Calculated properties

Task: estimate the WC result for alpha2-Ti<sub>3</sub>Al (remark: doubtful: it includes the strain energy of another functional's geometry).
Answer: formation energy -0.3 eV/atom
When Ti3Al (P63/mmc) is measured, the formation enthalpy is -96 kJ/mol.

Q: What does BEEF-vdW give for EuNiSi<sub>3</sub> (I4mm) (remark: doubtful: it includes the strain energy of another functional's geometry)?
A: The formation energy is -0.5 eV/atom.